First-principles data

cubic Ti$_4$C$_3$N (Pm$\bar{3}$m), Zr incorporated on the Ti sublattice (next to 4 C and 2 N), 1 in 16 by DFT-PBEsol → a-axis length 4.298 Å, average of the 6 shortest interatomic distances from the doping site 2.208 Å, relative change in mean atomic volume 1.923 %
WRuO$_4$, (010) thin film, about 14 Å thick ({110} on the underlying tetragonal axes) by DFT-PBE → work function Φ 5.2 eV
tetragonal Mo$_4$FeCoB$_4$ (P4/m) by DFT (LDA) → DOS within ~0.4 eV of E$_F$ 0.651 states/eV per atom, spin polarisation in the vicinity of the Fermi level -7.72 %, largest atomic spin magnetic moment 2.016 Bohr magnetons
rhombohedral Si$_3$C (R3m), (11$\bar{2}$0)-oriented surface, 3.4 Å film by DFT-PBE → CBM depth below vacuum 4.2 eV
Al8P3As5 (Pm), neutral Al-on-As antisite (site 3 of 5), 32-atom cell by SCAN (remark: doubtful) → total magnetic moment per cell 0.222 Bohr magnetons, largest atomic spin magnetic moment 0.021 Bohr magnetons
MoO$_3$-II (P2$_1$/m), isolated sheet, 2 layers by DFT-PBE → CBM depth below vacuum 6.8 eV; vs expt.: MoO3 (Pnma): electron affinity = 6.4 eV
SnSi7 (P-43m) by BLYP → heat of formation 0.1 eV per atom
zinc-blende GaAs (F$\bar{4}$3m), Pb incorporated on the Ga sublattice, 1 in 16 by DFT-PBE (remark: doubtful) → energy of substitution 1.6 eV
ScP (P63/mmc) by DFT (r2SCAN) → DOS within ~0.2 eV of E$_F$ 0.122 states/eV per atom
tetragonal SnSiGe$_2$ (P$\bar{4}$m2), As incorporated on the Ge sublattice, 1 in 16 by DFT (r2SCAN) → energy of substitution 0.4 eV
α-GeSe (Pnma), sheet, 2 layers by DFT (LDA) → CBM depth below vacuum 3.7 eV; vs expt.: GeSe (Pnma): electron affinity = 4.27 eV (ionisation energy less the band gap)
geikielite (MgTiO$_3$) (R$\bar{3}$) by MS2 → calculated E$_{gap}$ 4.0 eV; vs expt.: band gap = 3.7 eV (geikielite)
orthorhombic HfZr$_2$MoB$_8$ (Pmmm), neutral missing B atom (site 1 of 2), 24-atom cell, from the pure elements by DFT-PBEsol → E$_{form}$ 1.9 eV
monoclinic CsRbIn$_2$Te$_4$ (C2) by DFT-PBEsol → a-axis length 8.949 Å, cell parameter along the b axis 12.01 Å, c 7.132 Å
cubic Mg$_4$SnSiO$_8$ (F$\bar{4}$3m), neutral antisite Sn on the Mg sublattice, 28-atom cell by DFT-PBE → mean radial displacement of the defect's first coordination shell (positive outward) 0.159 Å, maximum host-atom displacement 0.419 Å
rhombohedral Al$_2$PAs (R3m), neutral missing P atom (site 2 of 2), 32-atom cell, from the pure elements by PET-OMat-S (machine-learned potential) → E$_{form}$ 3.9 eV
cubic Si$_4$GeC$_3$ (P$\bar{4}$3m), P incorporated on the Ge sublattice, 1 in 4 by r2SCAN+D3(BJ) → DOS within ~0.4 eV of E$_F$ 0.041 states/eV per atom
hexagonal BeTiB (P$\bar{6}$m2), (11$\bar{2}$0)-oriented surface, 9.8 Å film by DFT-PBE → ⟨d$_{NN}$⟩ 2.020 Å, separation of the film's two opposite outermost atomic planes 8.390 Å, minimum atomic pair distance r$_{min}$ 1.817 Å
L12 PdNi$_3$ by DFT-PBE → a-axis length 3.644 Å, mass per unit volume 9.694 g/cm^3, ⟨d$_{NN}$⟩ 2.577 Å, minimum atomic pair distance r$_{min}$ 2.577 Å
rutile MoO2 (P42/mnm), (100) surface, 11.7 Å film by optB88-vdW → work function Φ 4.9 eV; vs expt.: MoO2 (P21/c): work function = 5.9 eV (photoemission spectroscopy)
trigonal BaSn$_2$ (P$\bar{3}$m1), Cs incorporated on the Ba sublattice, 11.1% Cs by WC → calculated energy gap between occupied and unoccupied states 0.000 eV
cubic perovskite cesium cadmium fluoride, In replacing Cd, 1 of 7 replaced by PBE+D3(BJ) (remark: doubtful: it includes the strain energy of another functional's geometry) → energy of substitution 0.3 eV
rhombohedral Li$_2$ReCl$_6$ (R$\bar{3}$), isolated sheet, 1 layer by DFT (LDA) → CBM depth below vacuum 5.7 eV
Ni3Al4 (C2/m), (001) surface, 4.6 Å film by DFT (LDA) → DOS within ~0.2 eV of E$_F$ 0.594 states/eV per atom
orthorhombic Si$_2$CN$_4$ (Aea2) by DFT (LDA) → calculated E$_{gap}$ 4.1 eV
trigonal GaAlN$_2$ (P3m1), (11$\bar{2}$0)-oriented surface, 4.8 Å film by HSE06@PBE → calculated lowest direct bandgap 2.716 eV
tetragonal Ag$_2$CuIn (I$\bar{4}$m2), (100)-oriented surface, 6.1 Å film by PBE+D3(BJ) → calculated E$_{gap}$ 0.0 eV
orthorhombic GaAl$_2$N$_3$ (Cmc2$_1$), neutral antisite Al on the Ga sublattice, 24-atom cell by DFT (LDA) → calculated largest gap near E$_F$ 3.300 eV, calculated energy gap between occupied and unoccupied states 3.300 eV; vs expt.: GaAl2N3 (alloy, P63mc): band gap = 4.87 eV (film, optical transmittance and reflectance)
monoclinic Ru$_2$PtNi (C2/m) by DFT-PBEsol → DOS within ~0.2 eV of E$_F$ 1.524 states/eV per atom, Fermi-surface average of v$_F$ 2.893 10⁵ m/s
ZrN (P63/mmc), (10-10) surface, 8.2 Å film by DFT (r2SCAN) → DOS within ~0.2 eV of E$_F$ 0.373 states/eV per atom
cubic Au (Fm$\bar{3}$m), (111)-oriented surface, 9.5 Å film by LDA (VWN) (remark: doubtful: it includes the strain energy of another functional's geometry) → E$_{surf}$ 1.2 J/m^2; vs expt.: Au (Fm-3m): mean surface energy = 1.4 J/m² (solid-vapor)
monoclinic SnGeCSi$_2$ (Cm) by MS2 (remark: doubtful: it includes the strain energy of another functional's geometry) → heat of formation 0.4 eV per atom